Simulation summary

ZrCuSi2 (100) surface (P4/nmm), 7.4 Å film / GGA-PBEsol / surface energy: 2.13 J/m²
CdZn2S2Se (P3m1), neutral interstitial O atom (O_i), 24-atom cell / GGA-PBEsol / largest shift of a host atom: 0.615 Å
Ga5As4Sb (Imm2) / PET-OMat-S (machine-learned potential) / volume: 25.0 Å³ per atom
SnSi7C8 (R3m) / LDA / calculated widest gap near the Fermi level: 0.331 eV / calculated gap between filled and empty levels: 0.331 eV
RbAu4In2 (101) surface (I4/mcm), 15.1 Å film / GGA-PBEsol / surface energy: 0.66 J/m²
CoNi2Al3 (Cmmm) / GGA-PBEsol / volume: 11.6 Å³ per atom
Al3GaP4 (010) surface (Cm), 9.6 Å film / GGA-PBE (remark: doubtful: it includes the strain energy of another functional's geometry) / surface energy: 0.77 J/m²
Zn5S3Se2 (11-20) surface (R3m), 5.8 Å film / r²SCAN+D3(BJ)-ATM (remark: doubtful: it includes the strain energy of another functional's geometry) / surface energy: 0.61 J/m²
Ga2Al2P3As (Cm), (010) surface, 5.9 Å film / r²SCAN / surface energy: 0.98 J/m²
L12 Fe3Pt (Pm-3m) / GGA-PBE / lattice constant a: 3.732 Å [experimental value: a = 3.73 Å (diffraction)]
SnSi3Ge4 (P3m1), neutral Si-site vacancy (V_Si) (next to 4 Si), 32-atom cell, from the pure elements / GGA-PBEsol (remark: doubtful: it includes the strain energy of another functional's geometry) / formation energy: 2.42 eV
Si2CGe (11-20) surface (P3m1), 5.1 Å film / LDA / density of states within about 0.2 eV of the Fermi level: 0.424 states/eV per atom
Li2GeO3 (100) surface (Cmc2_1), 4.8 Å film / GGA-PBEsol (remark: doubtful: it includes the strain energy of another functional's geometry) / surface energy: 0.60 J/m²
Y4ClF3, two-dimensional structure / GGA-PBEsol (remark: doubtful: it includes the strain energy of another functional's geometry) / formation energy: -2.23 eV per atom
anti-ThCr2Si2-type Ce2BiO2 (101) surface, 7.7 Å film / GGA-PBE / mean distance to the nearest neighbour: 2.459 Å / distance between the film's outermost nuclei: 5.989 Å / shortest distance between two atoms: 2.197 Å
3C-SiC (110) surface, 15.4 Å film, hydrogen-capped / r²SCAN / distance between the film's outermost nuclei other than H: 13.83 Å / shortest distance between two atoms other than H: 1.864 Å
antiperovskite Ca3SnO (Pm-3m), neutral Ca-site vacancy (V_Ca), 35-atom cell / r²SCAN+rVV10 / calculated gap between filled and empty levels: 0.000 eV
In7SnSb6As2 (Fmm2), close pair / GGA-PBE / shortest distance between the two Sn atoms: 4.635 Å
PtZrSnSe6, two-dimensional structure / GGA-PBEsol / electron affinity: 4.99 eV
Sb2O5 (C2/c) / HSE06@PBE / calculated widest gap near the Fermi level: 2.239 eV / calculated gap between filled and empty levels: 2.239 eV [experimental value: Sb2O5 (phase not stated): band gap 3.0 eV (anodic passive film on the metal)]
RhCo (P-6m2), (11-20) surface, 7.9 Å film / GGA-PBEsol / calculated band gap: 0.00 eV
TiHfCN (P4/mmm) / GGA-PBEsol / lowest optical phonon at the zone centre (negative if imaginary): 224.0 cm⁻¹
K2TaNbO6 (Pm), neutral O-site vacancy (V_O) (site 1 of 5), 30-atom cell / GGA-PBEsol / calculated widest gap near the Fermi level: 1.672 eV / calculated gap between filled and empty levels: 0.000 eV [experimental value: undoped KTa0.5Nb0.5O3 (alloy): band gap 3.6 eV]
Zr2AlC MAX phase (P6_3/mmc), neutral Zr-site vacancy (V_Zr), 32-atom cell, from the pure elements / LDA (remark: doubtful: it includes the strain energy of another functional's geometry) / formation energy: 6.03 eV
WGeSi, film with its surfaces parallel to the (110) planes, about 14 Å thick, with Sn for the outermost Ge / GGA-PBEsol / density of states at the Fermi level: 0.691 states/eV per atom
CO2, (0001) film, about 8 Å thick / HSE06@PBE / electron affinity: 3.06 eV
Ca2InN (Cmcm) / HSE / calculated band gap: 0.00 eV [experimental value: band gap 0 eV (a metal, no gap)]
BeFeCoSi (110) surface (F-43m), 3.8 Å film / GGA-PBE (remark: doubtful) / work function: 4.41 eV
Mg2GeSiN4 (P2_1), neutral Mg-site vacancy (V_Mg) (site 2 of 2), 32-atom cell, from the pure elements / PET-OMat-S (machine-learned potential) / formation energy: 6.16 eV
ceria (CeO2) (Fm-3m), Gd substituting for Ce, 1 in 8 / GGA-PBE / lattice constant a: 5.465 Å / mean distance from the doped site to its 8 nearest neighbours: 2.393 Å / change in volume per atom: 0.102 %
2H-SnS2 (P-3m1), two-dimensional structure, 2 layers / revPBE+D3(BJ) / mean electron effective mass: 0.41 electron masses
BaPbO3 (Imma), neutral Pb vacancy, 30-atom cell / r²SCAN / calculated widest gap near the Fermi level: 0.360 eV / calculated gap between filled and empty levels: 0.000 eV